Calculated properties

HSE06 run on orthorhombic MgGeN₂ (Pna2₁) finished: calculated smallest direct band-gap energy E_g,dir = 4.14 eV; vs experiment: MgGeN2 (Pna21): band gap = 4.28 eV (film, optical transmittance)
HSE06 run on Ga₄NbO₈ (C2/m) finished: calculated smallest direct band-gap energy E_g,dir = 1.79 eV
HSE06 run on BaSrNBr (R3m) finished: calculated smallest direct band-gap energy E_g,dir = 2.51 eV, calculated band-gap energy (incl. SOC) = 2.49 eV
HSE06 run on LiNbO3-type FeGaO3 (R3c) finished: calculated smallest direct band-gap energy E_g,dir = 3.84 eV; vs experiment: FeGaO3 (rhombohedral, R3c): band gap = 2.26 eV (film, nanostructure, UV-vis absorption)
HSE06 run on farringtonite Mg₃(PO₄)₂ (P2₁/c) finished: calculated smallest direct band-gap energy E_g,dir = 7.16 eV
HSE06 run on Na₂SnBr₄ (Cmmm) finished: calculated smallest direct band-gap energy E_g,dir = 3.54 eV
HSE06 run on MgAl₂S₄ (I4̄) finished: calculated smallest direct band-gap energy E_g,dir = 4.52 eV; vs experiment: MgAl2S4 (Pnma): optical gap = 4.33 eV (at 13 K, by optical absorption, on a single crystal)
HSE06 run on CdAlAsSe (Pmn21) finished: calculated smallest direct band-gap energy E_g,dir = 1.97 eV
HSE06 run on Mg₂Cr₃O₈ (P6₃mc) finished: calculated smallest direct band-gap energy E_g,dir = 2.18 eV, crystal density = 4.12 g/cm^3, energy relative to the most stable decomposition products = 82 meV atom⁻¹
HSE06 run on Ba2MgF6 (I4/mmm) finished: calculated smallest direct band-gap energy E_g,dir = 9.03 eV, calculated band-gap energy (incl. SOC) = 8.95 eV
HSE06 run on Ga₃SiCN₃ (P3m1) finished: calculated smallest direct band-gap energy E_g,dir = 3.48 eV, calculated band-gap energy (incl. SOC) = 3.47 eV
HSE06 run on SrCaGe (Pnma) finished: calculated smallest direct band-gap energy E_g,dir = 0.88 eV, calculated band-gap energy (incl. SOC) = 0.86 eV
HSE06 run on AgCdF₃ (R3c) finished: calculated smallest direct band-gap energy E_g,dir = 3.13 eV
HSE06 run on K₂Ag₄S₃ (C2/m) finished: calculated smallest direct band-gap energy E_g,dir = 0.96 eV, crystal density = 4.78 g/cm^3
HSE06 run on BaTa₂O₆ (Pbam) finished: calculated smallest direct band-gap energy E_g,dir = 5.11 eV, crystal density = 7.92 g/cm^3, energy relative to the most stable decomposition products = 7 meV atom⁻¹; vs experiment: BaTa2O6 (hexagonal, P6/mmm): density = 7.65 g/cm³ (experimental density); BaTa2O6 (tetragonal, P4/mbm): band gap = 3.8 eV
HSE06 run on SrCaF₄ (I4₁/amd) finished: calculated smallest direct band-gap energy E_g,dir = 9.17 eV
HSE06 run on gudmundite (FeSbS) finished: calculated smallest direct band-gap energy E_g,dir = 1.70 eV, calculated band-gap energy (incl. SOC) = 1.33 eV
r2SCAN+rVV10 run on ZnPdTeO₆ (P4₂nm) finished: calculated smallest direct band-gap energy E_g,dir = 0.83 eV
HSE06 run on BiMg₂O₄ (Fd3̄m) finished: calculated smallest direct band-gap energy E_g,dir = 1.29 eV
r2SCANh run on brownmillerite Sr₂In₂O₅ finished: calculated smallest direct band-gap energy E_g,dir = 2.22 eV, crystal density = 5.78 g/cm^3, energy relative to the most stable decomposition products = 45 meV atom⁻¹
HSE06 run on BaNi₄O₈ (R3̄m) finished: calculated smallest direct band-gap energy E_g,dir = 1.68 eV, crystal density = 4.73 g/cm^3, energy relative to the most stable decomposition products = 105 meV atom⁻¹
HSE06 run on Y3NiAlSe7 (P63) finished: calculated smallest direct band-gap energy E_g,dir = 2.41 eV
HSE06 run on half-Heusler LiMgP finished: calculated smallest direct band-gap energy E_g,dir = 3.32 eV
HSE06 run on alpha-Zr₂N₂S finished: calculated smallest direct band-gap energy E_g,dir = 2.60 eV